Calculated properties

Q: What does r2SCAN+D3(BJ)-ATM give for Mg5 S4 Te1 [I4̄m2, no. 119] (under biaxial strain of -1% in the (001) plane)?
A: The average volume per atom is 24.2 Å3/atom.

Q: What does CHGNet 0.3.0 (machine-learned potential) give for AlVO4 [P2/c]?
A: The average volume per atom is 9.5 Å3/atom.

Task: estimate the rev-vdW-DF2 result for As2 Cd1 Ge2 [R3̄m, no. 166].
Answer: average volume per atom 21.5 Å3/atom

Task: estimate the PET-OMAD-S+D3(BJ) (machine-learned potential) result for LuScS2Br2 [Pmm2].
Answer: average volume per atom 24.4 Å3/atom

Q: What does N12 give for Cu3 Ga2 Zn1 [P4/mmm, no. 123]?
A: The average volume per atom is 13.2 Å3/atom.

Task: estimate the PBEsol result for H1 O1 Se1 Y1 [P2₁/m, no. 11] (under biaxial strain of -4.5% in the (001) plane).
Answer: average volume per atom 15.5 Å3/atom

Q: What does LDA give for Bi2S2Se [Immm]?
A: The average volume per atom is 28.7 Å3/atom.

Task: estimate the r2SCAN+D3(BJ) result for Bi2SSeCl2 [Cm].
Answer: average volume per atom 28.9 Å3/atom

Q: What does r2SCAN give for Ba2 S5 Sb2 [P2₁/c, no. 14]?
A: The average volume per atom is 28.9 Å3/atom.

Task: estimate the r2SCAN result for CuAl2-type FeGe₂ (uniaxial [001] strain of -1.6%).
Answer: average volume per atom 14.2 Å3/atom

Q: What does r2SCAN give for CsSnGaF6 [P1]?
A: The average volume per atom is 18.2 Å3/atom.

Task: estimate the B1WC result for Ag2 Cd1 Se4 Sn1 [I4̄2m, no. 121] (under biaxial strain of +4.5% in the (110) plane).
Answer: average volume per atom 28.3 Å3/atom

Task: estimate the LDA result for In1 Sc1 Te2 [P6₃/mmc, no. 194].
Answer: average volume per atom 28.4 Å3/atom

Task: estimate the r2SCAN+D3(BJ)-ATM+SOC result for Ag1 Zn2 Zr3 [P4mm, no. 99].
Answer: average volume per atom 18.9 Å3/atom

Q: What does LDA give for Mo3 Nb1 [P4/mmm, no. 123]?
A: The average volume per atom is 15.5 Å3/atom.

Task: estimate the PBEsol result for Ag1 Au2 Ga2 La1 [P3̄m1, no. 164].
Answer: average volume per atom 19.9 Å3/atom

Q: What does CHGNet 0.3.0 (machine-learned potential) give for ilmenite-type LiNbO3 [R-3] (-2% biaxial strain in the (11-20) plane)?
A: The average volume per atom is 11.4 Å3/atom.
In the lab, unstrained LiNbO3 (R-3) shows a volume of 11.26 Å³/atom (diffraction).

Q: What does GFN1-xTB (tight binding) give for Ga4AlP4As [Imm2] (+1.6% biaxial strain in the (010) plane)?
A: The average volume per atom is 23.0 Å3/atom.

Q: What does r2SCAN give for Ag2 Ba1 Ga1 S4 [I4̄2m, no. 121]?
A: The average volume per atom is 23.0 Å3/atom.

Q: What does r2SCAN give for Al2 Se1 Sn1 [I4̄2d, no. 122]?
A: The average volume per atom is 26.9 Å3/atom.

Task: estimate the BLYP result for Al1 W1 [P4/nmm, no. 129].
Answer: average volume per atom 16.1 Å3/atom

Task: estimate the rev-vdW-DF2 result for Be3 Fe1 [P4/mmm, no. 123] (uniaxial [110] strain of +1.6%) (remark: not the ground state).
Answer: average volume per atom 8.4 Å3/atom

Q: What does HISS give for Cr1 O2 Sb2 Se3 [I4/mmm, no. 139]?
A: The average volume per atom is 17.5 Å3/atom.

Task: estimate the PET-OMAD-S (machine-learned potential) result for Hf1 Mo2 Ta1 [P4/mmm, no. 123].
Answer: average volume per atom 17.0 Å3/atom

Task: estimate the rVV10 result for Br6 K2 Th1 [P3̄1m, no. 162].
Answer: average volume per atom 38.9 Å3/atom

Task: estimate the r2SCAN result for Ir3 Mg1 [Imm2, no. 44] (under biaxial strain of -1.5% in the (001) plane).
Answer: average volume per atom 14.1 Å3/atom

Q: What does AM05 give for Mg1 Pb2 S2 Se1 [Immm, no. 71]?
A: The average volume per atom is 24.0 Å3/atom.

Task: estimate the vdW-DF2 result for Mg3 O4 Zn1 [Pmmm, no. 47].
Answer: average volume per atom 10.2 Å3/atom

Q: What does LDA give for Te4Sb3AsCl4 [Cm] (-3% biaxial strain in the (001) plane)?
A: The average volume per atom is 27.9 Å3/atom.

Task: estimate the PET-OMat-S (machine-learned potential) result for Ti2SnN [R3m].
Answer: average volume per atom 14.5 Å3/atom

Task: estimate the mBEEF result for Cu1 Fr2 Li2 Po4 Zn1 [C222, no. 21].
Answer: average volume per atom 34.1 Å3/atom

Q: What does LDA give for Hf2PdGa [Fm-3m]?
A: The average volume per atom is 17.4 Å3/atom.